Simulation summary

When tetragonal Cu2HgSiS4 (I-42m, tetragonal) is calculated with GGA-PBEsol, the formation energy is -0.44 eV/atom.

We ran LDA on Fe2Si (P-62m) and found that its density of states within about 0.2 eV of the Fermi level is 0.727 states/eV per atom, its spin polarisation near the Fermi level is -55.52 % and its largest spin moment on one atom is 2.215 μB.

We ran GFN1-xTB (tight binding) on Pb5CdSe3Te3 (P3m1) (-1.5% biaxial strain in the (11-20) plane) and found that its volume is 27.4 Å³/atom.

When monoclinic Pb2ZnHgTe4 (P2/m, monoclinic) is calculated with PET-OMAD-S (machine-learned potential) (remark: without LO-TO splitting), the highest zone-center phonon is 122 cm-1.

When B2 baria is calculated with r²SCAN (remark: doubtful), the electron effective mass is 0.46 m_e. Experimentally, BaO (phase not stated) has an electron mass of 0.59 m_e (600 K, Hall mobility).

When rhombohedral Ge4SiC5 (R3m, rhombohedral) (8 GPa) is calculated with GFN1-xTB (tight binding), the density of states within about 0.2 eV of the Fermi level is 0.166 states/eV per atom.

We ran r²SCAN+D3(BJ) on Kr (P63/mmc) (+2% uniaxial strain along [1-100]) (remark: doubtful) and found that its hole mass (harmonic mean over directions) is 2.269 m_e.

When tetragonal Rb2ZnSnTe4 (I-42m, tetragonal) (uniaxially strained by -0.5% along [001]) is calculated with HSE, the electron effective mass is 0.36 m_e.

When Mo2Co (I4/mcm) is calculated with BEEF-vdW, the density of states within about 0.2 eV of the Fermi level is 1.123 states/eV per atom.

We ran HSEsol on tetragonal CaCoNiGe2 (I-4m2, tetragonal) ((001) in-plane biaxial strain of -2%) and found that its density of states within about 0.2 eV of the Fermi level is 0.353 states/eV per atom, its spin polarisation near the Fermi level is 16.46 % and its largest spin moment on one atom is 1.495 μB.

We ran r²SCAN+D3(BJ) on monoclinic C2H8BrN (C2/m, monoclinic) and found that its electron effective mass is 0.92 m_e.

We ran r²SCAN on orthorhombic MgHgZn2Te4 (Amm2, orthorhombic) ((010) plane strained biaxially by +2%, remaining dimensions unchanged) and found that its theoretical band gap is 0.78 eV.

When orthorhombic Cu2MnZrS4 (Fmm2, orthorhombic) is calculated with GGA-PBEsol, the volume is 19.4 Å³/atom.

We ran HSE on orthorhombic Ni3Fe (Pmmm, orthorhombic) and found that its volume is 11.3 Å³/atom. In experiments on Ni3Fe (Pm-3m), the volume is 11.14 Å³/atom (diffraction).

When rhombohedral BaCaScNbO6 (R3, rhombohedral) is calculated with r²SCAN, the formation energy is -3.42 eV/atom.

When trigonal nickel diselenide (P-3m1, trigonal) is calculated with OFR2, the density of states within about 0.2 eV of the Fermi level is 0.470 states/eV per atom and the mean Fermi velocity is 4.530 10⁵ m/s.

When tetragonal Sr3AsClBr2 (P4/mmm, tetragonal) ((001) in-plane biaxial strain of -1%) is calculated with MACE-MPA-0 (machine-learned potential), the energy relative to the unstrained cell is 1.896 meV/atom and the mean in-plane stress, positive in tension is -0.897 GPa.

When Y2ScInN4 (Pmmm) is calculated with GGA-PBEsol, the volume is 13.2 Å³/atom.

We ran LDA on C10H2I2O2S2 (P21/c) (at 3 GPa) and found that its theoretical smallest direct gap is 0.514 eV.

We ran r²SCAN+rVV10 on monoclinic MnSnS3 (P2_1/m, monoclinic) (FM spin arrangement) and found that its density of states within about 0.2 eV of the Fermi level is 0.264 states/eV per atom, its spin polarisation near the Fermi level is -21.29 % and its largest spin moment on one atom is 4.131 μB.

When trigonal BaCo2F6 (P-31m, trigonal) is calculated with GGA-PBEsol, the magnetic moment is 0.67 μB/atom.

When IrRh6Cd (P4/mmm) (on the lattice of IrRh6Zn) is calculated with r²SCAN, the shear modulus (Hill average) is 150.8 GPa, the Young's modulus (Hill average) is 389.6 GPa, the elastic constant C11 is 470.7 GPa, the elastic constant C12 is 235.4 GPa, the elastic constant C13 is 238.0 GPa and the elastic constant C33 is 444.6 GPa.

We ran GGA-PBEsol on cubic vanadium trifluoride (Pm-3m, cubic) (moments alternating up-down-up-down) and found that its density of states within about 0.4 eV of the Fermi level is 0.735 states/eV per atom, its largest spin moment on one atom is 1.749 μB and its energy relative to the parallel start is 49.94 meV per V atom.

We ran GGA-PBEsol on monoclinic triiron tetraselenide (C2/m, monoclinic) (uniaxially strained by -1% along [100]) and found that its density of states within about 0.2 eV of the Fermi level is 0.891 states/eV per atom, its spin polarisation near the Fermi level is -14.36 %, its largest spin moment on one atom is 1.019 μB, its energy relative to the unstrained cell is 0.394 meV/atom and its uniaxial stress, positive in tension is -0.772 GPa. When unstrained Fe3Se4 (monoclinic, pseudo NiAs type, C2/m) is measured, the ordered moment is 2.89 μB (powder, for Fe, 4.2 K, Fe(1) site, 2(c), neutron diffraction).